First-principles data

VW3Ge2Si6 (Cm, #8), under biaxial strain of -2% in the (100) plane
functional: GGA-PBEsol
electronic density of states near the Fermi level (within about 0.4 eV): 0.257 states/eV per atom
strain-induced change in total energy: 16.91 meV per atom
average in-plane stress (σxx + σyy)/2 (tensile > 0): -10.20 GPa

ordered PdNi3Ge3.5Si0.5 (Pm, #6), under biaxial strain of +1% in the (001) plane
functional: rSCAN
electronic density of states near the Fermi level (within about 0.4 eV): 0.289 states/eV per atom

Ni8GeSi7 (Pm), +3% uniaxial strain along [100]
functional: GGA-PBE
electronic density of states near the Fermi level (within about 0.4 eV): 0.310 states/eV per atom
stress along the uniaxial loading direction (positive for tension): 1.867 GPa

Hf2NbN3 (Cmmm, #65)
functional: r²SCAN
remark: doubtful
electronic density of states near the Fermi level (within about 0.4 eV): 0.354 states/eV per atom

Ta3VSe10 (Cm, #8)
functional: GGA-PBE
electronic density of states near the Fermi level (within about 0.4 eV): 0.506 states/eV per atom

trinickel boride (Pnma, #62), under 12 GPa pressure
functional: optB88-vdW
electronic density of states near the Fermi level (within about 0.4 eV): 0.857 states/eV per atom

TiV2NbSi8 (Pmm2, #25)
functional: GGA-PBE
electronic density of states near the Fermi level (within about 0.4 eV): 0.537 states/eV per atom

hexagonal Mg2Ni
functional: r2SCAN+rVV10
electronic density of states near the Fermi level (within about 0.4 eV): 0.471 states/eV per atom

RuTiV2O8 (Imm2)
functional: GGA-PBE
electronic density of states near the Fermi level (within about 0.4 eV): 0.326 states/eV per atom

Ta5ZrC3Si3 (Cm, #8)
functional: PW91
electronic density of states near the Fermi level (within about 0.4 eV): 0.408 states/eV per atom

ZrFe6Ge6 (P6/mmm, #191)
functional: GGA-PBEsol
electronic density of states near the Fermi level (within about 0.4 eV): 0.890 states/eV per atom
spin polarisation of the electronic states near the Fermi level: -22.10 %
maximum site-projected spin moment: 1.892 μ_B
measured: ordered moment = 1.96 μB (for Fe, 2 K, powder neutron diffraction)

RuIr3Si8 (C2/m, #12), in the RuCo3Si8 lattice
functional: GGA-PBEsol
electronic density of states near the Fermi level (within about 0.4 eV): 0.336 states/eV per atom

MoHf2C3 (P63mc)
functional: GGA-PBEsol
electronic density of states near the Fermi level (within about 0.4 eV): 0.657 states/eV per atom

Ti8Al4CN3 (P-3m1, #164), under biaxial strain of +2% in the (0001) plane
functional: r²SCAN
electronic density of states near the Fermi level (within about 0.4 eV): 0.434 states/eV per atom
strain-induced change in total energy: 10.40 meV per atom
average in-plane stress (σxx + σyy)/2 (tensile > 0): 6.331 GPa

Hf3WO8 (Cmmm, #65), -1.5% biaxial (001) strain at constant perpendicular cell length
functional: GGA-PBE
remark: doubtful
electronic density of states near the Fermi level (within about 0.4 eV): 0.519 states/eV per atom
strain-induced change in total energy: 9.048 meV per atom

TaW2MoSe8 (P-6m2, #187)
functional: LDA
electronic density of states near the Fermi level (within about 0.4 eV): 0.195 states/eV per atom